First-principles data

## RhPd3As8 (#148), Pt(Pd), 1 in every 6 substituted
r²SCAN results
electronic density of states near the Fermi level (within about 0.4 eV): 0.302 states/eV per atom

## In4AlP5 (#119), (100) surface plane, 8.2 Å slab
HSEsol results
calculated energy gap: 1.89 eV
experiment: Al0.2In0.8P (P63mc): band gap = 1.8 eV (nanostructure, 300 K, broad cathodoluminescence peak assigned to the shell)

## Ti3In2 (#166), (10-11) surface plane, 3.9 Å slab
HSE06 results
calculated energy gap: 0.00 eV

## WSTe (#51), 2D form, 3-layer
rVV10 results
electron affinity: 4.05 eV

## ScInTe3 (#9), Bi(Te) (next to 1 In and 2 Sc), 1 in every 18 substituted
r2SCAN+rVV10 results
a: 4.281 angstrom
cell length b: 21.57 angstrom
c-axis length: 7.109 angstrom
average distance from the dopant site to its 3 nearest neighbors: 2.921 angstrom
relative change in volume per atom: -0.588 %

## Ba3W2O9 (R-3c), Na substituting for Ba, 1 in 6
r2SCAN+D3(BJ)-ATM results
total spin moment per cell: 1 μ_B
largest on-site spin moment: 0.694 μ_B

## HfTi3N (#31), V(N)[0], supercell of 30 atoms
r2SCAN+SOC results
electronic density of states near the Fermi level (within about 0.4 eV): 0.799 states/eV per atom

## Hf2Ti4NbN7 (#107), Zr(Ti) (site 4 of 4), Zr doping level: 12.5%
PBEsol results
electronic density of states near the Fermi level (within about 0.4 eV): 0.395 states/eV per atom

## Ag3VSe4 (#215), v(Se)[0], 32-atom cell, μ_i = μ_i(pure element)
LDA results
remark: doubtful: it includes the strain energy of another functional's geometry
formation energy: 2.45 eV

## Ge2Si5C5Sn2 (#160), Al(Ge) (site 2 of 2), 1 in every 6 substituted
optPBE-vdW results
electronic density of states near the Fermi level (within about 0.4 eV): 0.146 states/eV per atom

## HfPtTe4 (#164), V(Te)[0] (next to 3 Hf), 24-atom cell, μ_i = μ_i(pure element)
r2SCAN+rVV10 results
formation energy: 3.53 eV

## Hf2Zr2Al3 (#191), Ta(Zr), 1 in every 12 substituted
r²SCAN results
a: 5.365 angstrom
c-axis length: 5.409 angstrom
average distance from the dopant site to its 15 nearest neighbors: 3.179 angstrom
relative change in volume per atom: -0.722 %